| compound | space group | system | method | remark | result | expt. |
|---|---|---|---|---|---|---|
| ordered GaP0.25As0.5Sb0.25 | I-42m | at the lattice parameters of In4PAs2Sb | DFT-PBEsol | - | lowest optical phonon at the zone centre (negative if imaginary) 76.37 cm⁻¹ | - |
| rock-salt TiC | Fm-3m | - | DFT-PBEsol | - | formation energy -0.9 eV/atom | formation enthalpy = -44.1 kcal/mol, or -0.956 eV/atom (298 K) |
| matlockite-type SrFCl | P4/nmm | +3% uniaxial strain along [100] | DFT-PBEsol | - | volume 20 Å³/atom | unstrained SrFCl (P4/nmm): volume = 19.74 Å³/atom (diffraction) |
| CdTiH3F3 | Pmmm | - | DFT-PBE | - | theoretical band gap 0.0 eV | - |
| Al3Ag2Ni | P4/mmm | under biaxial strain of +0.75% in the (001) plane | DFT-PBE | - | strain normal to the (001) plane -1.468 % | - |
| ordered Mg0.5Zn0.5FeF5 | C2 | - | DFT-r2SCAN | not the ground state; doubtful | hole mass (harmonic mean over directions) 4.727 m_e | - |
| CuHfN2 | P3m1 | -4.5% uniaxial strain along [0001] | DFT (LDA) | - | density of states within about 0.2 eV of the Fermi level 0.811 states/eV per atom; mean Fermi velocity 2.748 10⁵ m/s; energy relative to the unstrained cell 23.66 meV/atom | - |
| Si2GeO6 | C222 | P = 10 GPa | DFT-HSE06 | - | theoretical smallest direct gap 6.799 eV | - |